DFT results

Q: What does MACE-MPA-0 (machine-learned potential) give for Co3PdNi2 (P3m1)?
A: The formation energy per atom is 0.07 eV/atom.

In experiments on MoSeS (Janus 1H monolayer, P3m1), the optical gap is 1.75 eV (monolayer, 77 K, photoluminescence).
Task: estimate the GFN1-xTB (tight binding) result for MoSeS (P-6m2) (-0.75% biaxial strain in the (0001) plane) (remark: doubtful: it relaxed to a cell whose proportions differ from the given one's by over 8%).
Answer: calculated bandgap 0.75 eV

Measurements on Cu3Al (bcc, Im-3m) find a Young's modulus of 81.4 GPa (polycrystal, 873 K).
Q: What does MACE-MPA-0 (machine-learned potential) give for D03 Cu$_{3}$Al (Fm$\bar{3}$m)?
A: The Hill-averaged shear modulus G$_{H}$ is 37.94 GPa, the Young's modulus E in the Hill approximation is 103.9 GPa, the elastic stiffness c11 is 137.4 GPa, the elastic stiffness c12 is 130.5 GPa, the elastic stiffness c44 is 110.3 GPa and the Poisson's ratio (Voigt–Reuss–Hill average) is 0.370.

Task: estimate the PET-OMat-S (machine-learned potential) result for Ni$_{4}$AgAuSn$_{2}$ (R3m) (remark: without LO-TO splitting).
Answer: top zone-centre optical mode 189 cm⁻¹

Experiment gives unstrained Cu2TlTe2 (I4/mmm) c = 15.21 Å (single crystal, single-crystal X-ray diffraction).
Task: estimate the PBE result for Cu$_{2}$TlTe$_{2}$ (I4/mmm) (under biaxial strain of +0.5% in the (001) plane).
Answer: unit cell dimension a 4.052 Å, unit-cell edge length c 15.61 Å, density 7.603 g/cm³, mean nearest-neighbour (NN) spacing 2.837 Å, minimum first-shell distance around Te 2.642 Å and maximum first-shell bond length around tellurium 2.642 Å

Q: What does r²SCAN+D3(BJ)-ATM give for V$_{2}$SeS (P$\bar{6}$m2)?
A: The formation energy per atom is -0.85 eV/atom.

In experiments on CuTi (P4/mmm), the volume is 14.08 Å³/atom (diffraction).
Q: What does RPBE give for CsCl-type CuTi?
A: The volume is 15.1 Å3/atom.

Q: What does r²SCAN+D3(BJ)-ATM give for CaSrTi$_{2}$O$_{6}$ (Amm2)?
A: The hole conductivity effective mass (directional harmonic mean) is 1.227 m₀.

Q: What does r2SCAN give for CuPt-ordered In$_{2}$PAs (under biaxial strain of +1.5% in the (10$\bar{1}$0) plane)?
A: The strain energy is 4.364 meV/atom and the average in-plane stress (tensile positive) is 1.705 GPa.

Q: What does WC give for a 2D sheet of MoO$_{3}$ (molybdenum trioxide) (-2% in-plane biaxial strain)?
A: The electron affinity χ is 7.03 eV.

In the lab, unstrained Ge2SSe (alloy, Pnma) shows a band gap of 1.38 eV (polarised absorption and photoreflectance).
Q: What does HSE06@PBE give for Ge$_{2}$SSe (Pm) (under biaxial strain of +1% in the (001) plane)?
A: The calculated bandgap is 1.69 eV.

Task: estimate the HSE06@PBE result for BaZrSi$_{2}$O$_{7}$ (Imma).
Answer: calculated bandgap 4.09 eV

Task: estimate the PBEsol result for GaAl$_{2}$B$_{2}$N$_{5}$ (R3m) (R3m-ordered, unlike-pair fraction 0%).
Answer: energy relative to the R3m ordering with 25% unlike pairs -9.679 meV/atom

As measured, unstrained GeTe (R3m) has an optical gap of 0.8 eV (crystalline, approximate absorption edge, probably Burstein-shifted above the true gap).
Q: What does HSE06@PBE give for α-GeTe (R3m) (-1% biaxial strain in the (11-20) plane)?
A: The calculated bandgap is 0.47 eV.

Experiment gives Hf3N4 (cubic Th3P4 type, I-43d) a band gap of 1.8 eV (nearly direct; spectroscopy combined with theory, soft X-ray spectroscopy).
Q: What does PBEsol give for Hf$_{3}$N$_{4}$ (hafnium(IV) nitride) (I$\bar{4}$3d)?
A: The calculated smallest direct gap is 1.898 eV.

Q: What does PBEsol give for HfSn$_{2}$GeO$_{8}$ (Pmmm) (under biaxial strain of +1.6% in the (100) plane)?
A: The calculated smallest direct gap is 1.067 eV.

Q: What does PET-OMAD-S (machine-learned potential) give for Rb4Si2GeCS2 (Cm) (+0.8% uniaxial strain along [100])?
A: The volume is 27.4 Å3/atom.

Q: What does optB88-vdW give for SnGe$_{3}$O$_{8}$ (P2) (-1% strain applied along the [001] axis)?
A: The calculated smallest direct gap is 1.185 eV.

In the lab, HInO2 (Pmn21) shows an optical gap of 3.7 eV (at an unstated temperature, by diffuse reflectance, on a powder).
Q: What does PBE0@PBE give for HInO$_{2}$ (Pmn2$_{1}$)?
A: The calculated smallest direct gap is 3.953 eV.

Q: What does PBEsol give for In4PN3 (P-43m)?
A: The volume is 17.7 Å3/atom.

Q: What does r2SCAN give for marcasite-type RuSb2 (Pnnm) (+2% biaxial strain in the (001) plane, other dimensions held)?
A: The strain energy is 17.74 meV/atom and the average in-plane stress (tensile positive) is 6.364 GPa.

Task: estimate the SevenNet-l3i5 (machine-learned potential) result for BC$_{2}$N (Pmm2).
Answer: formation energy per atom -0.19 eV/atom

Task: estimate the HSE06 result for LaSnAlTiO$_{6}$ (F$\bar{4}$3m).
Answer: calculated bandgap 3.04 eV

Task: estimate the PW91 result for a 2D sheet of NbMoS$_{3}$Se (+0.5% in-plane biaxial strain).
Answer: electronic density of states near the Fermi level (within about 0.2 eV) 0.562 states/eV per atom